PBE run on HfTiSi2 (space group Pmc21) finished: density of states within about 0.2 eV of the Fermi level = 0.280 states/eV per atom
PBEsol run on tetragonal CuYLaS₄ (space group I4mm, #107) finished: density of states within about 0.2 eV of the Fermi level = 0.156 states/eV per atom
PBEsol run on YSc2AlN4 (space group Cccm) finished: theoretical band gap = 0.30 eV
MS2 run on orthorhombic ordered CsSnCl₁.₅Br₁.₅ (space group Pmm2, #25), (001) plane strained biaxially by +1.2% finished: theoretical band gap = 1.06 eV [measured: unstrained CsSnCl1.5Br1.5 (alloy, Pm-3m): band gap 2.26 eV (diffuse reflectance)]
r2SCAN run on MgCd3Zn2O6 (space group P3m1) finished: hole mass (harmonic mean over directions) = 0.515 m_e
PBE run on A-Gd₂O₃ finished: largest spin moment on one atom = 6.772 μB
PBE+D3(BJ) run on rhombohedral MoAsI (space group R3m, #160), +1% axial strain in the [11̄00] direction finished: mean transverse strain = -0.215 %
PBE run on monoclinic ordered FeGe₀.₅Si₀.₅ (space group P2₁, #4), under 4.5 GPa finished: longest distance from Fe to its first shell of neighbours = 2.824 Å, change in volume = -2.308 %
PET-OMAD-S+D3(BJ) (machine-learned potential) run on monoclinic Al₅In₂PAs₆ (space group Cm, #8) finished: lowest optical phonon at the zone centre (negative if imaginary) = 38.94 cm⁻¹
PBEsol run on α-AlLiO₂ finished: lowest optical phonon at the zone centre (negative if imaginary) = 256.7 cm⁻¹, mean electronic relative permittivity = 3.113
optB88-vdW run on trigonal NiMn₂O₃ (space group P3̄m1, #164) finished: largest spin moment on one atom = 4.223 μB
PBEsol run on trigonal Al₃P₂As (space group P3m1, #156) finished: elastic constant C13 = 43.66 GPa, elastic constant C33 = 157.6 GPa, elastic constant C44 = 38.34 GPa, Poisson's ratio (Hill average) = 0.274, Vickers hardness (empirical estimate) = 6.583 GPa, longitudinal speed of sound in a polycrystal = 7.021 km/s
PBEsol run on tetragonal PbCdCu₂O₄ (space group P4mm, #99) finished: magnetic moment = 0.00 μB/atom
PBE run on orthorhombic PbSi₂C₂Sn (space group Imm2, #44) finished: density of states within about 0.2 eV of the Fermi level = 0.270 states/eV per atom
PBE run on tetragonal ZrSi₂ (space group I4/mmm, #139) finished: density of states within about 0.2 eV of the Fermi level = 0.806 states/eV per atom, mean Fermi velocity = 4.573 10⁵ m/s
PBE run on monoclinic CoSb₂ (space group P2₁/c, #14) (remark: doubtful: it includes the strain energy of another functional's geometry) finished: energy relative to the Pnnm structure = -10.18 meV/atom
r2SCAN run on Al5PAs2Sb2 (space group Cm), -2.4% uniaxial strain along [001] finished: electron effective mass = 0.36 m_e
MACE-MPA-0 (machine-learned potential) run on tetragonal Pb₂ScAsO₆ (space group P4/mmm, #123) finished: elastic constant C44 = 53.38 GPa, Poisson's ratio (Hill average) = 0.292, longitudinal speed of sound in a polycrystal = 5.288 km/s, transverse speed of sound in a polycrystal = 2.864 km/s, elastic Debye temperature = 403.9 K
WC run on LaLuAl2O6 (space group I-42m) (remark: doubtful: it includes the strain energy of another functional's geometry) finished: formation energy = -3.32 eV/atom
PBEsol run on monoclinic WP₂, +3% axial strain in the [010] direction finished: volume = 14.7 Å³/atom [measured: unstrained WP2 (C2/m): volume 14.60 Å³/atom (diffraction)]
PBEsol run on rhombohedral Ta₅Zr₃C₈ (space group R3̄m, #166), -0.8% axial strain in the [0001] direction finished: mean transverse strain = 0.208 %
PBEsol run on orthorhombic MgCaAsI (space group Pmm2, #25) finished: lattice constant a = 4.498 Å, lattice constant b = 4.714 Å, lattice constant c = 6.749 Å, density = 3.089 g/cm³, mean distance to the nearest neighbour = 2.720 Å, shortest distance from I to its first shell of neighbours = 3.059 Å
PBE run on ZrNiGe2Si2 (space group F222) finished: density of states within about 0.2 eV of the Fermi level = 0.589 states/eV per atom
MACE-MPA-0 (machine-learned potential) run on orthorhombic Co₃La₂ (space group Cmce, #64), +1% axial strain in the [100] direction finished: energy relative to the unstrained cell = 0.207 meV/atom, uniaxial stress, positive in tension = 0.335 GPa